DFT results

With SCAN, we obtain for monoclinic HgLi4GeO4 (C2/m) (remark: doubtful: it includes the strain energy of another functional's geometry) an enthalpy of formation of -1.4 eV per atom.
Calculations on monoclinic Pt3NiSi4 (Pm) with vdW-DF-C09 (remark: doubtful: it includes the strain energy of another functional's geometry) yield an enthalpy of formation of -0.6 eV per atom.
In experiments on V2O4 (α, P21/c), the formation enthalpy is -341.1 kcal/mol (298 K). Calculations on tetragonal VO2 (I4_1/amd) with PBE yield an enthalpy of formation of -2.3 eV per atom.
With PBE, we obtain for SrAl2NbO6 (I-42m) (remark: doubtful: it includes the strain energy of another functional's geometry) an enthalpy of formation of -2.6 eV per atom.
With PBE, we obtain for CuAg2TeS3Cl (Cm) an enthalpy of formation of -0.2 eV per atom.
In the lab, SiO2 (phase not stated) shows a formation enthalpy of -910.9 kJ/mol (298 K). Calculations on orthorhombic SiO2 (Fddd) with PBEsol yield an enthalpy of formation of -2.9 eV per atom.
With PBEsol, we obtain for Zn4Se3O (Cm) an enthalpy of formation of -0.7 eV per atom.
Calculations on hexagonal InCu4Ag (P-6m2) with PBE (remark: doubtful: it includes the strain energy of another functional's geometry) yield an enthalpy of formation of 0.1 eV per atom.
With PBE+D3(BJ), we obtain for monoclinic GaCuI4 (P2/m) an enthalpy of formation of -0.5 eV per atom.
As measured, HgCl (I4/mmm) has a formation enthalpy of -265 kJ/mol for Hg2Cl2 (298 K). With r2SCAN+D3(BJ), we obtain for calomel (HgCl) an enthalpy of formation of -0.7 eV per atom.
Calculations on NbTaC (R3m) with RPBE yield an enthalpy of formation of -0.5 eV per atom.
In experiments on Ni3Si (Pm-3m), the formation enthalpy is -149.1 kJ/mol (298 K). With PBE, we obtain for L12 Ni3Si an enthalpy of formation of -0.5 eV per atom.
With PBE, we obtain for monoclinic TaPO (C2/m) (remark: doubtful: it includes the strain energy of another functional's geometry) an enthalpy of formation of -1.3 eV per atom.
In the lab, CuTi (P4/nmm) shows a formation enthalpy of -22.2 kJ/mol (powder, calorimetry). With PET-OMat-S (machine-learned potential), we obtain for hexagonal CuTi (P-6m2) an enthalpy of formation of 0.1 eV per atom.
With MACE-MPA-0 (machine-learned potential), we obtain for orthorhombic TiHfSe4 (Cmmm) an enthalpy of formation of -1.1 eV per atom.
With SevenNet-l3i5 (machine-learned potential), we obtain for Zr7NbN8 (C2/m) an enthalpy of formation of -1.6 eV per atom.
Calculations on trigonal WMoReSe9 (P3m1) with rSCAN yield an enthalpy of formation of 0.2 eV per atom.
Calculations on In3Ga3PSb5 (Cm) with LDA (remark: doubtful: it includes the strain energy of another functional's geometry) yield an enthalpy of formation of -0.1 eV per atom.
Calculations on rhombohedral KGeI3 (R3m) with r2SCAN yield an enthalpy of formation of -1.0 eV per atom.
With rev-vdW-DF2, we obtain for orthorhombic MgPb5S4Se2 (Amm2) an enthalpy of formation of -0.6 eV per atom.
Calculations on tetragonal ZnSnO2 (P4mm) with SCAN (remark: doubtful: it includes the strain energy of another functional's geometry) yield an enthalpy of formation of -1.2 eV per atom.
Calculations on trigonal GeSi3O8 (P3) with SevenNet-0+D3(BJ) (machine-learned potential) yield an enthalpy of formation of -2.5 eV per atom.
In experiments on NbC (Fm-3m), the formation enthalpy is -140.4 kJ/mol (298 K). With RPBE, we obtain for hexagonal NbC (P6_3/mmc) (remark: doubtful: it includes the strain energy of another functional's geometry) an enthalpy of formation of -0.6 eV per atom.
Calculations on Ga3InN4 (Cm) with PBEsol yield an enthalpy of formation of -0.4 eV per atom.
Calculations on orthorhombic HfGeO4 (Cmmm) with TPSS yield an enthalpy of formation of -2.6 eV per atom.
Calculations on tetragonal Cu2ThGe2 (P4/nmm) with PET-MAD-S 1.6 (machine-learned potential) yield an enthalpy of formation of -0.5 eV per atom.
Calculations on orthorhombic In3N2Sb (Imm2) with PET-OMat-S (machine-learned potential) yield an enthalpy of formation of 0.2 eV per atom.
With LDA, we obtain for monoclinic TlKH4N2 (Pm) an enthalpy of formation of -0.3 eV per atom.
With r2SCAN, we obtain for orthorhombic Nb2OC (Imm2) (remark: doubtful: it includes the strain energy of another functional's geometry) an enthalpy of formation of -1.3 eV per atom.
Calculations on orthorhombic WMoTi2Si8 (C222) with MACE-MPA-0 (machine-learned potential) yield an enthalpy of formation of -0.5 eV per atom.
Calculations on rhombohedral LiNaSb2F12 (R-3m) with PBE yield an enthalpy of formation of -2.5 eV per atom.
Calculations on tetragonal NbZrCN (P4/mmm) with PET-MAD-S 1.6 (machine-learned potential) yield an enthalpy of formation of -1.3 eV per atom.